DFT results

## F2Mo3N16Sc15 (space group P1), far pair
LDA results
density of states within about 0.4 eV of the Fermi level: 0.310 states/eV per atom

## Al3CuIr3 (space group Cm)
HSE results
density of states within about 0.4 eV of the Fermi level: 0.417 states/eV per atom

## Ge4MnSe5, slab cut parallel to the (100) plane, about 9 Å thick
SOGGA results
electron affinity: 3.7 eV

## OsSc6Te2 (space group P-62m), P_Te, 1 in 6
r²SCAN results
density of states within about 0.4 eV of the Fermi level: 0.816 states/eV per atom

## Ca3Ga3Hf2Ir3Ti (space group Imm2)
r²SCAN results
transverse speed of sound in a polycrystal: 2.269 km/s
elastic Debye temperature: 292.4 K

## PdSn (space group P63/mmc), (10-10) surface, 7.1 Å film
r²SCAN+rVV10 results
density of states within about 0.2 eV of the Fermi level: 0.438 states/eV per atom

## AsCTi2(11-20) surface (space group R-3m), 9.5 Å film
LDA results
density of states within about 0.2 eV of the Fermi level: 0.529 states/eV per atom

## CoMn3(110) surface (space group Fm-3m), 7.9 Å film
GGA-PBEsol results
remark: doubtful
work function: 4.9 eV

## Rh14CuAl (space group P4/mmm), neutral Rh vacancy (site 1 of 5), 32-atom cell
r²SCAN results
mean outward shift of the defect site's first shell of neighbours: -0.032 Å
largest shift of a host atom: 0.047 Å

## GeLaPt2(001) surface (space group Cmcm), 12.5 Å film
r²SCAN+rVV10 results
remark: doubtful: it includes the strain energy of another functional's geometry
surface energy: 1.3 J/m²

## AgAlCo (space group I4mm)
HSE results
remark: doubtful: it includes the strain energy of another functional's geometry
energy of formation: 0.1 eV per atom

## O5TiW(010) surface (space group Cm), 3.8 Å film
GGA-PBEsol results
surface energy: 0.5 J/m²

## CaCdPd (space group Pnma)
r²SCAN results
volume: 22 Å³ per atom

## CuO5RuSr (space group C2/c), Va_Cu^{0}, 32-atom cell
HSE results
density of states within about 0.4 eV of the Fermi level: 0.287 states/eV per atom

## Ba2LiO6Ru (space group Fm-3m)
optB88-vdW results
net moment: 0.0 μB per atom

## PRhTi(10-10) surface (space group P-62m), 21.5 Å film
HSEsol results
density of states within about 0.2 eV of the Fermi level: 0.406 states/eV per atom

## RhZn2Ga (space group P63/mmc), (11-20) surface, 10.4 Å film
r²SCAN results
surface energy: 1.3 J/m²

## TiMoAl2 (space group Imm2), (100) surface, 12.2 Å film
GGA-PBEsol results
surface energy: 2.2 J/m²

## Te6TiZr2 (space group C2/m), ultrathin sheet, 2 layers
rMS-RPBEl results
density of states within about 0.2 eV of the Fermi level: 0.302 states/eV per atom

## φ-AgIn2(100) surface (space group I4/mcm), 10.2 Å film
vdW-DF-cx results
work function: 3.8 eV

## O3PbSn(11-20) surface (space group R-3c), 11.6 Å film
HSE results
calculated band gap: 2.5 eV
measured: bulk O3PbSn (Fd-3m): band gap 2.8 eV (powder, UV-vis diffuse reflectance)

## AuMg2Rh(110) surface (space group P4/mmm), 9.1 Å film
r²SCAN results
surface energy: 1.3 J/m²

## CSi (space group P3m1), Ge_C (site 1 of 5), 1 in 35
r²SCAN+rVV10 results
substitution energy: 4.6 eV

## spinel Fe2MnO4 (space group Fd-3m), Pt_Fe, 1 in 8
HSE results
substitution energy: 3.5 eV

## ordered LaP0.2As0.8(100) surface (space group Immm), 8.6 Å film
LDA results
remark: doubtful: it includes the strain energy of another functional's geometry
surface energy: 1.3 J/m²

## AgCNO (space group P21/m), Ta_Ag, 1 in 8
HSE06+D3(BJ) results
remark: doubtful
calculated widest gap near the Fermi level: 1.094 eV

## La3In4Ge (space group I4/mcm), neutral Ge vacancy, 32-atom cell, from the pure elements
PET-OMAD-S (machine-learned potential) results
defect formation energy: 0.5 eV

## Br2ClSc2 (space group C2/m), Li_i^{0}, 30-atom cell
LDA results
remark: doubtful
net spin moment of the cell: 0.006 μB
largest spin moment on one atom: 0.001 μB

## RhCo3 (space group Pm-3m), (311) surface, 6.5 Å film
GGA-PBEsol results
net moment: 1.6 μB per atom

## 4H-BaRuO3 (space group P63/mmc)
GGA-PBEsol results
volume: 13 Å³ per atom
measured: BaRuO3 (R-3m): volume 13.78 Å³/atom (diffraction)

## MgCdHg2Te4 (space group R3m)
WC results
calculated smallest direct gap: 0.158 eV

## Hf2TiNi4Si4 (space group Immm), Co substituting for Ni, 1 in 12
rev-vdW-DF2 results
remark: doubtful: it includes the strain energy of another functional's geometry
substitution energy: 0.1 eV